## monoclinic CoPt$_3$ (space group C2/m), all spins aligned parallel
DFT (PBEsol) results
magnetic moment: 0.69 μB per atom
experiment: Co0.25Pt0.75 (Pm-3m): saturation moment per atom 0.7 μB

## tetragonal TmMn$_2$Ge$_2$ (space group I4/mmm)
hybrid DFT (HSE06) results
magnetic moment: 1.98 μB per atom